Simulation summary

CuFeC2O6 (space group R-3), -1.5% biaxial strain in the (0001) plane by B3LYP → computed VBM–CBM gap 0.86 eV
MgO3Zn2 (space group Imm2, No. 44) by GGA-PBE → computed VBM–CBM gap 1.42 eV [experimental value: MgO3Zn2 (alloy, P63mc): band gap 3.99 eV (film, optical transmission)]
FeIrLi2O4 (space group R-3m, No. 166) by GGA-PBE → computed VBM–CBM gap 0.00 eV
O6Pb2SnTi (space group P4mm, No. 99), biaxially strained by -2% in the (001) plane by HSEsol → computed VBM–CBM gap 3.29 eV
BaO6SrZr2 (space group P4/mmm, No. 123), biaxially strained by -1% in the (001) plane by GGA-PBEsol → computed VBM–CBM gap 3.18 eV
EuN2Sn (space group P3m1, No. 156) by HSEsol → computed VBM–CBM gap 0.00 eV
Co3Pd (space group C2/m, No. 12), in the Co3Cu lattice by GGA-PBEsol → computed VBM–CBM gap 0.00 eV
fluorite-type silica by PBE+D3 → computed VBM–CBM gap 1.82 eV [experimental value: SiO2 (phase not stated): band gap 9.0 eV (300 K)]
Li2NbPO6 (space group R3) by GGA-PBEsol → computed VBM–CBM gap 3.26 eV
Al2BiNi4Sb (space group Pm, No. 6), uniaxial [001] strain of -1% by LDA → computed VBM–CBM gap 0.00 eV
TiPBr, sheet, -3% uniaxial strain in its plane, at right angles to a shortest lattice vector by optB88-vdW → computed VBM–CBM gap 0.00 eV
iron oxychloride, two-dimensional structure by PW91 → computed VBM–CBM gap 0.00 eV
15R-silicon carbide by mBJ → computed VBM–CBM gap 2.91 eV [experimental value: band gap 3.0 eV (15R, indirect)]
Mo2SSeTe2 (space group P3m1), +2% biaxial strain in the (0001) plane by PBE0 (remark: doubtful) → computed VBM–CBM gap 0.92 eV
GaAlN2 (space group P3m1), -0.5% biaxial strain in the (0001) plane by GW (G₀W₀@PBE) → computed VBM–CBM gap 4.16 eV
AlGaInN3 (space group P3m1, No. 156), uniaxial [0001] strain of +1.2% by GLLB-SC → computed VBM–CBM gap 1.68 eV
AlAs3In2 (space group I-4m2, No. 119), in the In2AlP3 lattice by LDA → computed VBM–CBM gap 0.75 eV
AsGa4Sb3 (space group P-43m, No. 215), in the Ga4PSb3 lattice by GGA-PBEsol → computed VBM–CBM gap 0.00 eV [experimental value: unstrained GaAs0.25Sb0.75 (alloy, F-43m): band gap 0.68 eV (polycrystal, 300 K, optical)]
NbO8TiV2 (space group Pm, No. 6), biaxially strained by -1% in the (010) plane by GGA-PBEsol → computed VBM–CBM gap 0.00 eV
calcium carbonate (space group Pnma, No. 62), biaxially strained by +1.6% in the (001) plane by HSE06@PBE → computed VBM–CBM gap 7.07 eV
scandium(III) selenide (space group Pnma, No. 62), biaxially strained by +2% in the (100) plane by revTPSS → computed VBM–CBM gap 0.36 eV [experimental value: unstrained Sc2Se3 (Fddd): band gap 2.13 eV]
O5STi (space group Pnma, No. 62), [100]–[001] shear strain: +4.5% by LDA → computed VBM–CBM gap 2.04 eV
half-Heusler titanium cobalt antimonide, uniaxial [110] strain of -1.2% by r²SCAN → computed VBM–CBM gap 1.14 eV
GaGe2SbTe5 (space group P3m1, No. 156), biaxially strained by +0.75% in the (0001) plane by revPBE → computed VBM–CBM gap 0.00 eV